Calculated properties

Sc3AlN4 (space group C2/m), [100]–[010] shear strain: +2.25% by DFT (PBE) (remark: doubtful) -> electron effective mass 0.29 m_e
FeGa3 (space group P42/mnm), +2.4% isotropic strain within the (001) plane by LAK -> electron effective mass 1.08 m_e
W2MoO9 (space group Cmmm) by PW91 -> atomic volume 15 Å3/atom
ScNi5 (space group P6/mmm), -0.8% uniaxial strain along [0001] by RPBE -> atomic volume 13 Å3/atom [experiment: unstrained ScNi5 (P6/mmm): volume 12.34 Å³/atom (diffraction)]
Chevrel-phase NaMo6Se8, +2.4% equibiaxial strain in (0001), other strain components zero by DFT (PBEsol) -> average nearest-neighbor distance 2.546 Å, min. Mo–1NN distance 2.512 Å, longest center-to-vertex distance in the Mo coordination polyhedron 2.723 Å
Tl2PbO3 (space group Cmcm), constrained to the Cs2PbO3 lattice by DFT (PBEsol) -> average nearest-neighbor distance 2.290 Å, average nearest-neighbor distance at the 5-coordinate Tl site 2.975 Å
BaSrZrSnO6 (space group P4/nmm) by HSE06@PBE -> computed band gap 4.2 eV
Sc2GaAlN4 (space group P3m1) by DFT (PBE) (remark: doubtful) -> m_h* (harmonic average over directions) 0.814 m_e
Zn4InGaO7 (space group P63/mmc), +2.4% biaxial strain in the (0001) plane by DFT (PBE) -> (0001) out-of-plane strain -2.039 %
Ba2MnSO6 (space group Fm-3m) by PBE+U -> largest single-site spin moment (m_max) 4.590 μB
AgAlSSe (space group R3m), -3% isotropic strain within the (0001) plane by revPBE+D3(BJ) -> E_strained − E_unstrained 7.512 meV atom⁻¹, mean in-plane normal stress in the tension-positive convention -1.794 GPa
vacancy-ordered double perovskite Cs2HfCl6 by r2SCAN meta-GGA (remark: doubtful) -> m_h* (harmonic average over directions) 2.075 m_e
Ge3Si5 (space group Pmm2) by SevenNet-0 (machine-learned potential) -> softest optical mode frequency at q = 0 (negative if unstable) 95.56 cm⁻¹
Al4B3P7 (space group Cm), +1% biaxial strain in the (001) plane by DFT (PBE) -> E_strained − E_unstrained 2.239 meV atom⁻¹, mean in-plane normal stress in the tension-positive convention 2.191 GPa
WMoO6 (space group Amm2), at 1.5 GPa by vdW-DF2 (remark: doubtful) -> m_h* (harmonic average over directions) 1.742 m_e
matlockite (PbFCl) (space group P4/nmm) by DFT (PBEsol) -> unit cell dimension a 4.061 Å, c 7.186 Å, theoretical density 7.331 g/cc, average nearest-neighbor distance 2.698 Å [experiment: a = 4.106, c = 7.23 Å (matlockite), density 7.05 g/cm³ (matlockite)]
Ga2Al3BN6 (space group Cm) by r2SCAN meta-GGA -> computed direct band gap 3.744 eV
In2GaAlO6 (space group P-6m2), +3.6% equibiaxial strain in (0001), other strain components zero by PBE0@PBE -> computed direct band gap 3.875 eV
CdGe2Br6 (space group P-3m1) by DFT (PBE) (remark: doubtful) -> m_h* (harmonic average over directions) 1.666 m_e
TaSnS4 (space group Cmmm) by DFT (PBEsol) -> theoretical density 5.445 g/cc, average nearest-neighbor distance 2.450 Å, unit cell dimension a 8.316 Å, b lattice parameter 8.469 Å, c 3.705 Å, average nearest-neighbor distance at the 6-coordinate Ta site 2.441 Å
Ni2CuSn (space group P-6m2) by DFT (PBEsol) -> atomic volume 15 Å3/atom [experiment: Ni2CuSn (Fm-3m): volume 13.05 Å³/atom (diffraction)]
cubic perovskite SrNbO3 (space group Pm-3m), -0.5% uniaxial strain along [110] by DFT (PBE) (remark: doubtful) -> electronic density of states near the Fermi level (within about 0.2 eV) 0.251 states/eV per atom
B2 YRh (space group Pm-3m) by DFT-LDA -> electronic density of states near the Fermi level (within about 0.2 eV) 0.549 states/eV per atom, mean Fermi velocity ⟨v_F⟩ 4.750 10⁵ m/s, Voigt–Reuss–Hill shear modulus 37.53 GPa, VRH Young's modulus 102.8 GPa, single-crystal elastic constant C11 175.2 GPa, single-crystal elastic constant C12 110.3 GPa
Pb3TiZr2O9 (space group Cmmm), external pressure of 6 GPa by r2SCAN meta-GGA -> longest center-to-vertex distance in the O coordination polyhedron 2.149 Å, volume strain ε_V -3.360 %